Computed values

At the r2SCAN meta-GGA level, Sn₅Ge₄C₃ (space group Cm, no. 8) shows a ρ_calc of 6.086 g/cm^3, a ⟨d_NN⟩ of 2.158 Å, a cell length a of 17.80 Å, a b of 3.239 Å, a c-axis length of 9.680 Å and an angle β between the conventional lattice vectors a and c of 115.9 deg.

At the r2SCAN meta-GGA level, PbGe (space group P3m1) shows a ρ_calc of 7.678 g/cm^3, a ⟨d_NN⟩ of 2.655 Å, a cell length a of 3.871 Å, a c-axis length of 13.99 Å and an avg. NN distance at the Pb site (4 neighbors) of 3.303 Å.

According to r2SCAN meta-GGA, Al₃N₂As (space group P3m1, no. 156) has a ρ_calc of 3.721 g/cm^3, a ⟨d_NN⟩ of 1.979 Å, a cell length a of 3.317 Å, a c-axis length of 8.612 Å and an average Al-site bond length (first coordination sphere) of 1.966 Å.

At the r2SCAN meta-GGA level, Ag5Si (space group P-62m) shows a ρ_calc of 9.337 g/cm^3, a ⟨d_NN⟩ of 2.836 Å, a cell length a of 4.996 Å, a c-axis length of 4.668 Å and an avg. NN distance at the Ag site (12 neighbors) of 2.879 Å.

As measured, BaMg2Sb2 (Al2CaSi2 type, P-3m1) has a density of 4.47 g/cm³ (X-ray density). According to r2SCAN meta-GGA, BaMg2Sb2 (space group I4/mmm) has a ρ_calc of 4.605 g/cm^3, a ⟨d_NN⟩ of 3.056 Å, a cell length a of 4.572 Å, a c-axis length of 14.82 Å and an avg. NN distance at the Sb site (4 neighbors) of 2.875 Å.

According to r2SCAN meta-GGA, NbW2TiC4 (space group Cmm2) has a ρ_calc of 10.72 g/cm^3, a ⟨d_NN⟩ of 2.185 Å, a cell length a of 5.625 Å, a b of 5.931 Å, a c-axis length of 5.169 Å and an avg. NN distance at the Ti site (6 neighbors) of 2.248 Å.

According to r2SCAN meta-GGA, TaTiW₄Mo₂ (space group P4̄m2, no. 115) has a ρ_calc of 15.02 g/cm^3, a ⟨d_NN⟩ of 2.745 Å, a cell length a of 4.487 Å, a c-axis length of 6.349 Å and an avg. NN distance at the Ti site (8 neighbors) of 2.743 Å.

According to GGA-PBEsol, InAl₂Sb₃ (space group Imm2, no. 44) has a ρ_calc of 4.775 g/cm^3, a ⟨d_NN⟩ of 2.690 Å, a cell length a of 4.445 Å, a b of 13.31 Å, a c-axis length of 6.276 Å and an avg. NN distance at the Sb site (4 neighbors) of 2.721 Å.

At the r2SCAN meta-GGA level, In₃B₂NP₄ (space group R3m, no. 160) shows a ρ_calc of 4.720 g/cm^3, a ⟨d_NN⟩ of 2.106 Å, a cell length a of 3.636 Å, a c-axis length of 46.46 Å and an average In-site bond length (first coordination sphere) of 2.325 Å.

At the r2SCAN meta-GGA level, Fr₂AsOCl₄F (space group I4mm, no. 107) shows a ρ_calc of 4.355 g/cm^3, a ⟨d_NN⟩ of 2.413 Å, a c-axis length of 10.79 Å and an average Cl nearest-neighbor distance of 2.348 Å.

According to GGA-PBEsol, V₂Al₅Zn (space group Cmmm, no. 65) has a ρ_calc of 4.379 g/cm^3, a ⟨d_NN⟩ of 2.631 Å, a cell length a of 5.275 Å, a b of 8.234 Å, a c-axis length of 5.275 Å and an average distance from Al to its 12 nearest neighbors of 2.732 Å.

According to r2SCAN meta-GGA, CaLaZr₂O₆ (space group R32, no. 155) has a ρ_calc of 5.566 g/cm^3, a ⟨d_NN⟩ of 2.166 Å, a cell length a of 5.842 Å, a c-axis length of 13.85 Å and an avg. NN distance at the Zr site (6 neighbors) of 2.115 Å.

When HfGeS (P4/nmm) is measured, the density is 9.09 g/cm³ (tetragonal, X-ray density) and a = 3.61, c = 7.94 Å. At the GGA-PBEsol level, HfGeS (space group P4/nmm) shows a ρ_calc of 9.300 g/cm^3, a ⟨d_NN⟩ of 2.622 Å, a cell length a of 3.584 Å, a c-axis length of 7.874 Å and an avg. NN distance at the S site (5 neighbors) of 2.674 Å.

According to r2SCAN meta-GGA, YNi2In4 (space group I4/mmm) has a ρ_calc of 8.091 g/cm^3, a ⟨d_NN⟩ of 2.845 Å, a cell length a of 7.071 Å, a c-axis length of 5.464 Å and an avg. NN distance at the In site (11 neighbors) of 2.986 Å.

At the r2SCAN meta-GGA level, Ca₂Sc₆O (space group Fm3̄m, no. 225) shows a ρ_calc of 2.757 g/cm^3, a ⟨d_NN⟩ of 2.517 Å, a cell length a of 9.588 Å and an avg. NN distance at the Ca site (12 neighbors) of 3.392 Å.

At the r2SCAN meta-GGA level, Li₄AgCl₅ (space group R3m, no. 160) shows a ρ_calc of 2.409 g/cm^3, a ⟨d_NN⟩ of 2.375 Å, a cell length a of 3.902 Å, a c-axis length of 49.06 Å and an avg. NN distance at the Cl site (4 neighbors) of 2.417 Å.

At the HSE06 hybrid DFT level, Rb₂IBrF₂ (space group Cmcm, no. 63) shows a ρ_calc of 3.887 g/cm^3, a ⟨d_NN⟩ of 2.607 Å, a cell length a of 5.844 Å, a b of 20.72 Å, a c-axis length of 5.866 Å and an average distance from Br to its 2 nearest neighbors of 2.681 Å.

At the r2SCAN meta-GGA level, AlInGa₂As₃Sb (space group Amm2, no. 38) shows a ρ_calc of 5.063 g/cm^3, a ⟨d_NN⟩ of 2.529 Å, a cell length a of 4.158 Å, a b of 8.367 Å, a c-axis length of 11.84 Å and an average distance from In to its 4 nearest neighbors of 2.649 Å.

At the r2SCAN meta-GGA level, Zr₂VMoGa₂ (space group P4̄m2, no. 115) shows a ρ_calc of 7.446 g/cm^3, a ⟨d_NN⟩ of 2.690 Å, a cell length a of 3.741 Å, a c-axis length of 7.469 Å and an avg. NN distance at the Zr site (5 neighbors) of 2.788 Å.

According to HSE06 hybrid DFT, Ba2IrNiO6 (space group Fm-3m) (+3% biaxial strain in the (001) plane) (remark: doubtful: two programs disagree under PBEsol) has a ρ_calc of 7.696 g/cm^3, a ⟨d_NN⟩ of 2.122 Å, a smallest first-neighbour distance of oxygen of 1.909 Å, a distance from O to its farthest first-shell neighbor of 2.193 Å and a lattice strain Δd/d_0 of the (001) planes of -2.516 %.

According to GGA-PBEsol, Sn₂ClF₅ (space group I4mm, no. 107) has a ρ_calc of 3.443 g/cm^3, a ⟨d_NN⟩ of 2.088 Å, a cell length a of 6.067 Å, a c-axis length of 9.641 Å and an avg. NN distance at the Sn site (5 neighbors) of 2.173 Å.

According to r2SCAN meta-GGA, TiRu2 (space group Fd-3m) has a ρ_calc of 9.163 g/cm^3, a ⟨d_NN⟩ of 2.666 Å, a cell length a of 7.130 Å and an avg. NN distance at the Ru site (6 neighbors) of 2.521 Å.

At the r2SCAN meta-GGA level, Ga2B4As3N3 (space group P3m1) shows a ρ_calc of 5.374 g/cm^3, a ⟨d_NN⟩ of 1.892 Å, a cell length a of 2.758 Å, a c-axis length of 21.09 Å and an average N-site bond length (first coordination sphere) of 1.648 Å.

According to r2SCAN meta-GGA, BaLaZnIn₃ (space group P3m1, no. 156) has a ρ_calc of 6.326 g/cm^3, a ⟨d_NN⟩ of 3.059 Å, a cell length a of 4.926 Å, a c-axis length of 8.571 Å, an average distance from Zn to its 7 nearest neighbors of 3.047 Å and an average distance from In to its 7 nearest neighbors of 3.209 Å.

According to HSE06 hybrid DFT, CdBi2Te2Se2 (space group C2) has a ρ_calc of 6.989 g/cm^3, a ⟨d_NN⟩ of 2.806 Å, a cell length a of 8.702 Å, a b of 9.177 Å, a c-axis length of 7.087 Å and an angle β between the conventional lattice vectors a and c of 127.6 deg.

According to r2SCAN meta-GGA, Ba₂MgAl₇ (space group P4̄m2, no. 115) has a ρ_calc of 3.324 g/cm^3, a ⟨d_NN⟩ of 2.885 Å, a cell length a of 4.593 Å, a c-axis length of 11.55 Å and an avg. NN distance at the Mg site (4 neighbors) of 2.796 Å.

At the r2SCAN meta-GGA level, W₃Ta (space group Pm3̄n, no. 223) shows a ρ_calc of 18.24 g/cm^3, a ⟨d_NN⟩ of 2.630 Å, a cell length a of 5.109 Å and an avg. NN distance at the Ta site (12 neighbors) of 2.856 Å.

At the GGA-PBEsol level, YAgGa (space group P6₃/mmc, no. 194) shows a ρ_calc of 7.225 g/cm^3, a ⟨d_NN⟩ of 2.784 Å, a cell length a of 4.522 Å, a c-axis length of 6.916 Å and an avg. NN distance at the Ga site (10 neighbors) of 3.008 Å.

At the r2SCAN meta-GGA level, ordered PtSe₀.₇₅S₀.₂₅ (space group I4̄2m, no. 121) shows a ρ_calc of 10.43 g/cm^3, a ⟨d_NN⟩ of 2.384 Å, a cell length a of 5.126 Å, a c-axis length of 12.71 Å, an average distance from S to its 4 nearest neighbors of 2.361 Å and an average distance from Se to its 4 nearest neighbors of 2.428 Å.

At the r2SCAN meta-GGA level, HfZrRu2Bi2 (space group P-4m2) shows a ρ_calc of 11.21 g/cm^3, a ⟨d_NN⟩ of 2.774 Å, a cell length a of 4.533 Å, a c-axis length of 6.416 Å and an avg. NN distance at the Bi site (4 neighbors) of 2.776 Å.

According to r2SCAN meta-GGA, LiCaZrAu (space group F4̄3m, no. 216) has a ρ_calc of 6.516 g/cm^3, a ⟨d_NN⟩ of 3.027 Å, a cell length a of 6.991 Å and an avg. NN distance at the Ca site (8 neighbors) of 3.027 Å.

According to r2SCAN+D3(BJ), Ta₂SnVS₈ (space group Pmm2, no. 25) has a ρ_calc of 5.401 g/cm^3, a ⟨d_NN⟩ of 2.460 Å, a cell length a of 3.375 Å, a b of 12.20 Å, a c-axis length of 5.884 Å and an avg. NN distance at the Sn site (6 neighbors) of 2.583 Å.